Simulation summary

Mg3CdZn2Te6 [Pm] was studied in DFT (PBE), where its a equals 7.845 Å, its unit-cell edge length b equals 4.536 Å, its length of lattice vector c equals 11.16 Å, its ρ_calc equals 4.522 g/cm^3, its mean nearest-neighbour (NN) spacing equals 2.749 Å and its angle between the a and c axes of the conventional cell equals 90.03 °.
Within MACE-MPA-0 (machine-learned potential), AgMnO2 [Cmcm] (+1% biaxial strain in the (001) plane) is found to have a volume per atom of 13.6 Å³ per atom.
Within HSE06 hybrid DFT, La4Ti3O12 [R-3] is found to have a calculated bandgap energy of 4.47 eV. When La4Ti3O12 (R-3) is measured, the optical gap is 3.9 eV (at an unstated temperature, from a diffuse-reflectance Tauc plot, on a powder).
HfSn3O8 [Pmmm] was studied in LAK, where its calculated bandgap energy equals 2.34 eV.
Within PET-MAD-S 1.6 (machine-learned potential), NbRuO4 [Cmmm] (-0.5% biaxial strain in the (010) plane) is found to have a ΔE vs. the undeformed cell of 1.004 meV atom⁻¹ and an average in-plane normal stress (+ tensile, − compressive) of -2.968 GPa.
WHfC2 [R-3m] was studied in DFT-LDA, where its calculated bandgap energy equals 0.00 eV.
Within DFT (PBE), HfO2 [Pbca] is found to have a volume per atom of 13.2 Å³ per atom. When HfO2 (Pbca) is measured, the volume is 11.04 Å³/atom (diffraction).
NbMo3S8 [P-6m2] was studied in DFT-LDA, where its volume per atom equals 17.3 Å³ per atom.
Within DFT (PBEsol), PtNiGe2 [Pmn21] (-0.5% biaxial strain in the (001) plane) is found to have an average DOS within approximately ±0.2 eV of the Fermi level of 0.333 states/eV per atom, a ΔE vs. the undeformed cell of 0.589 meV atom⁻¹ and an average in-plane normal stress (+ tensile, − compressive) of -1.059 GPa.
ordered Hf0.5Ti0.5B2 [P6/mmm] (+1.2% uniaxial strain along [0001]) was studied in MACE-MPA-0 (machine-learned potential) (remark: without LO-TO splitting), where its highest-frequency Γ mode without LO–TO splitting equals 789 cm⁻¹.
Within DFT (PBEsol), LaTi2ScO6 [Cm] is found to have an average DOS within approximately ±0.2 eV of the Fermi level of 0.369 states/eV per atom.
Within DFT-LDA, ReNi2Zn [Pmmm] (on the lattice of MnNi2Zn) is found to have an average DOS within approximately ±0.2 eV of the Fermi level of 0.965 states/eV per atom and a mean Fermi velocity ⟨vF⟩ of 2.807 10⁵ m/s.
Within PET-OMat-S (machine-learned potential), BaCaZr2O6 [Imm2] (-2.25% uniaxial strain along [100], other dimensions held) is found to have a ΔE vs. the undeformed cell of 6.010 meV atom⁻¹ and a uniaxial stress (+ tensile, − compressive) of -6.098 GPa.
Within PET-MAD-S 1.6 (machine-learned potential), SrAgSeF [P4/nmm] is found to have a volume per atom of 20.3 Å³ per atom.
Within MACE-MPA-0+D3(BJ) (machine-learned potential), Ta2O5 [I4/mmm] is found to have a volume per atom of 18.8 Å³ per atom. In experiments on Ta2O5 (Pmmm), the volume is 12.73 Å³/atom (diffraction).
Within DFT (PBEsol), BaSrHf2O6 [Amm2] is found to have a ρ_calc of 8.050 g/cm^3, a mean nearest-neighbour (NN) spacing of 2.192 Å, an a of 7.866 Å, a unit-cell edge length b of 3.229 Å, a length of lattice vector c of 11.01 Å and an average Hf-site bond length (6 nearest neighbors) of 2.111 Å.
ordered In0.2Ga0.8N [R3m] was studied in DFT-LDA, where its calculated minimum direct band gap equals 0.539 eV. When In0.2Ga0.8N (alloy, P63mc) is measured, the band gap is 2.66 eV (film, 45 nm, band-edge photoluminescence peak).
Within DFT (PBEsol), BiGaO3 [P63/mmc] is found to have a volume per atom of 13.5 Å³ per atom.
rutile-type SiO2 was studied in PET-MAD-S 1.6 (machine-learned potential), where its volume per atom equals 7.8 Å³ per atom. In the lab, SiO2 (P42/mnm) shows a volume of 7.79 Å³/atom (diffraction).
Within GW (G0W0@LDA), ZrSiO4 [Cmmm] is found to have a calculated minimum direct band gap of 3.392 eV.
Bi-IV (-1% biaxial strain in the (001) plane) was studied in PET-OMat-S (machine-learned potential), where its ΔE vs. the undeformed cell equals 1.175 meV atom⁻¹ and its average in-plane normal stress (+ tensile, − compressive) equals -0.589 GPa.
ZrS2 [P-3m1] (-2.25% biaxial strain in the (0001) plane) was studied in HSE06@PBE, where its calculated minimum direct band gap equals 2.385 eV.
Within PBE+D3(BJ), Al4TeSe2S [P3m1] (-1.6% uniaxial strain along [1-100]) (remark: doubtful: the gap is so narrow that the bands may be inverted) is found to have a hole eff. mass (directional harmonic avg.) of 0.306 m_0.
Cs2SBrF6 [Fm-3m] was studied in DFT-LDA, where its average DOS within approximately ±0.2 eV of the Fermi level equals 0.406 states/eV per atom.
Within DFT (PBE), PbSiGe2 [P3m1] (-2.25% uniaxial strain along [0001], other dimensions held) is found to have an average DOS within approximately ±0.2 eV of the Fermi level of 0.136 states/eV per atom, a ΔE vs. the undeformed cell of 4.693 meV atom⁻¹ and a uniaxial stress (+ tensile, − compressive) of -2.418 GPa.
Within HSE06@PBE, MgSnO2 [P4mm] is found to have a calculated bandgap energy of 2.45 eV.
BaSrTi2S6 [P4/mmm] was studied in SevenNet-l3i5 (machine-learned potential), where its single-crystal elastic constant C44 equals 25.30 GPa, its VRH Poisson's ratio equals 0.328, its longitudinal sound velocity vl (polycrystalline) equals 5.701 km/s, its aggregate shear-wave velocity VS equals 2.887 km/s and its Debye temperature from elastic constants equals 342.1 K.
Within r2SCAN+rVV10, a nanosheet of SnGeAs4Se8 (remark: doubtful) is found to have an E_vac − E_VBM of 5.42 eV.
TaAl2 [Cmmm] was studied in DFT (PBE), where its volume per atom equals 16.2 Å³ per atom.
ordered Cd0.5Zn0.5Te [P3m1] (-1.5% biaxial strain in the (0001) plane) was studied in DFT (PBEsol), where its wavenumber of the lowest-lying optical phonon at the Brillouin zone centre (negative if imaginary) equals 31.64 cm⁻¹.
Within GW (G0W0@PBE), InScO3 [P63/mmc] (on the lattice of InGaO3) is found to have a calculated bandgap energy of 4.08 eV.
Within DFT (PBE), ScGaN2 [Pna21] is found to have a volume per atom of 13.1 Å³ per atom.